Computed values

With CAM-B3LYP, we obtain for TeAsI [P2₁/m] ((100) in-plane biaxial strain of +2.4%, no out-of-plane cell relaxation) a calculated E_gap of 3.52 eV.
Calculations on Sr₂AuAl [R3m] with HSE06 hybrid DFT yield a calculated E_gap of 0.00 eV.
With HSE06 hybrid DFT, we obtain for Ba₃Sr₂CaPd₃Ag₃ [C2] (ε_biax = +2% in the (100) plane) a calculated E_gap of 0.00 eV.
Calculations on YTeSe₂O [P4/nmm] (with the lattice vectors of LaTeSe₂O) with HSE06 hybrid DFT yield a calculated E_gap of 0.00 eV.
With DFT (PBEsol), we obtain for GaBN₂ [P3m1] (ε_biax = +1% in the (0001) plane) a calculated E_gap of 3.36 eV.
Measurements on GaSe (P63mc) find a band gap of 2.3 eV (film, 3 layers, 77 K, scanning tunnelling spectroscopy). With HSE06+D3, we obtain for delta-GaSe (shear strain of +2.4% between the [112̄0] and [0001] directions) a calculated E_gap of 1.92 eV.
With DFT (PBEsol), we obtain for Fe₅PdNi₆ [Cmmm] a calculated E_gap of 0.00 eV.
With HSE06 hybrid DFT, we obtain for ZnInBiTe [R3m] a calculated E_gap of 0.00 eV.
With HSE06 hybrid DFT, we obtain for Ag₂CdSiSe₃Te [Cm] (under 0.5 GPa) a calculated E_gap of 1.23 eV.
Calculations on Ba₂MnP₂O₈ [C2/m] (ε_biax = -0.8% in the (001) plane) with HISS yield a calculated E_gap of 4.46 eV.
Calculations on YCo₃ [R3̄m] (+2.4% uniaxial deformation along [0001]) with DFT (PBEsol) yield a calculated E_gap of 0.00 eV.
Calculations on Li₂TlGaSe₂Te₂ [P1] with revPBE0 yield a calculated E_gap of 1.19 eV.